First-principles data

vdW-DF2 gives cubic RhPtGe (rhodium platinum germanide) (space group F-43m) a mean atomic volume of 17.9 A^3/atom.
DFT (PBEsol) gives monoclinic intermetallic Ag5Cd (space group C2/m) a mean atomic volume of 17.1 A^3/atom.
DFT (r2SCAN) gives orthorhombic Cd2OS (space group Cmc21) a mean atomic volume of 19.0 A^3/atom.
DFT (r2SCAN) predicts that rock-salt MgSe (space group Fm-3m) has a mean atomic volume of 20.4 A^3/atom.
vdW-DF3-opt2 predicts that cubic strontium nitride hydride (space group Fd-3m) has a mean atomic volume of 19.3 A^3/atom.
DFT (PBEsol) gives TiTa5W6 (space group Immm) a mean atomic volume of 16.4 A^3/atom.
DFT (PBEsol) gives tetragonal LaRhPdP2 (lanthanum rhodium palladium phosphide) (space group P4/nmm) a mean atomic volume of 16.9 A^3/atom.
hybrid DFT (HSE06) predicts that rhombohedral rubidium hydrosulfide (space group R3m) has a mean atomic volume of 27.3 A^3/atom.
SevenNet-l3i5+D3(BJ) (machine-learned potential) predicts that trigonal Sr2CaO3 (strontium calcium oxide) (space group P-3m1) has a mean atomic volume of 16.0 A^3/atom.
MACE-MPA-0+D3(BJ) (machine-learned potential) predicts that monoclinic HfSnSe4 (hafnium tin selenide) (space group P21/m) has a mean atomic volume of 25.2 A^3/atom.
MACE-MPA-0 (machine-learned potential) gives half-Heusler ThRhSb a mean atomic volume of 24.9 A^3/atom.
DFT (PBEsol) predicts that tetragonal BaNiSi (barium nickel silicide) (space group P4/nmm) has a mean atomic volume of 25.7 A^3/atom.
MACE-MPA-0+D3(BJ) (machine-learned potential) gives orthorhombic Cs2HgTe2 (cesium mercury telluride) (space group Ibam) a mean atomic volume of 45.4 A^3/atom.
DFT (PBEsol) predicts that monoclinic intermetallic Ca2Ag2CuNi7 (space group Pm) has a mean atomic volume of 13.7 A^3/atom.
DFT (PBEsol) predicts that monoclinic Pd6Cu3AgSb2 (palladium copper silver antimonide) (space group Cm) has a mean atomic volume of 14.9 A^3/atom.
DFT (r2SCAN) predicts that monoclinic Y2Ag2SeSTe2 (space group Cm) has a mean atomic volume of 26.6 A^3/atom.
DFT (r2SCAN) predicts that CrCo7Rh (space group Imm2) (remark: doubtful) has a mean atomic volume of 11.5 A^3/atom.
MEAM (force field) gives trigonal intermetallic PtNi5 (space group P-3m1) a mean atomic volume of 11.8 A^3/atom.
DFT (PBEsol) predicts that monoclinic intermetallic Ti2CuAl (space group P21/m) has a mean atomic volume of 14.9 A^3/atom.
DFT (PBEsol) gives rhombohedral MgCu2Se2 (magnesium copper selenide) (space group R-3m) a mean atomic volume of 17.6 A^3/atom.
PET-MAD-S 1.6 (machine-learned potential) predicts that tetragonal intermetallic Y5CuGa4 (space group P4/mmm) has a mean atomic volume of 22.3 A^3/atom.
SevenNet-l3i5 (machine-learned potential) predicts that monoclinic intermetallic Mg4Ce2PtNi (space group Pm) has a mean atomic volume of 22.2 A^3/atom.
MS1 predicts that orthorhombic tellurium dioxide (space group Ima2) has a mean atomic volume of 17.5 A^3/atom. In the lab, TeO2 (P41212) shows a volume of 14.66 Å³/atom (diffraction).
r2SCAN+D3(BJ) predicts that Pd3NiSe8 (space group C2/m) has a mean atomic volume of 19.3 A^3/atom.